Simulation summary

MoCdInF6 [P312] | vdW-DF-cx | atomic volume: 17.7 Å³/atom
hcp Ca [P63/mmc] | HSE12s | calculated energy band gap: 0.00 eV; vs expt.: Ca (Fm-3m): band gap = 0 eV (a metal, no gap)
WAgPtNi [I-4m2] | GGA-PBEsol (remark: without LO-TO splitting) | top zone-centre optical mode: 225 cm-1
TaRh2Al [P4/mmm] | DFT-LDA (remark: without LO-TO splitting) | top zone-centre optical mode: 349 cm-1
MoSTe [R3m], +1% biaxial strain in the (0001) plane | evGW0@r2SCAN | calculated energy band gap: 0.85 eV
LuSc3N4 [P-6m2] | SevenNet-0 (machine-learned potential) | softest optical mode frequency at q = 0 (negative if unstable): 131.1 cm-1
MgZnS2 [I-42d], +1% uniaxial strain along [110] | GGA-PBEsol | strain energy per atom: 0.412 meV per atom | stress along the uniaxial loading direction (positive for tension): 0.632 GPa
Ba2MnTeO6 [Fm-3m], -1.5% biaxial strain in the (001) plane | r2SCAN meta-GGA (remark: not the ground state) | net magnetization: 0.50 μB per atom